Computed values

[DFT (PBE)] MoWC₂ (Imm2, #44): formation enthalpy = -0.2 eV per atom
[MACE-MPA-0 (machine-learned potential)] Na2AlGaSi4O12 (C2): formation enthalpy = -2.8 eV per atom
[SevenNet-0 (machine-learned potential)] PdTa₂S₆, two-dimensional structure: formation enthalpy = -0.8 eV per atom
[RPBE] Pd₃Sb₂Se₂ (C2/m, #12): formation enthalpy = -0.3 eV per atom
[SevenNet-l3i5 (machine-learned potential)] platinum tetrafluoride (Fdd2, #43): formation enthalpy = -1.3 eV per atom [experimental value: formation enthalpy -681.2 kJ/mol (at 298 K, by solution calorimetry)]
[WC] Sr₅Si₂Se (P4/mmm, #123) (remark: doubtful: it includes the strain energy of another functional's geometry): formation enthalpy = -0.7 eV per atom
[r2SCAN meta-GGA] HfWO4 (Pc) (remark: doubtful: it includes the strain energy of another functional's geometry): formation enthalpy = -2.8 eV per atom
[DFT-LDA] PbInTe₂ (P4/mmm, #123) (remark: doubtful: it includes the strain energy of another functional's geometry): formation enthalpy = -0.3 eV per atom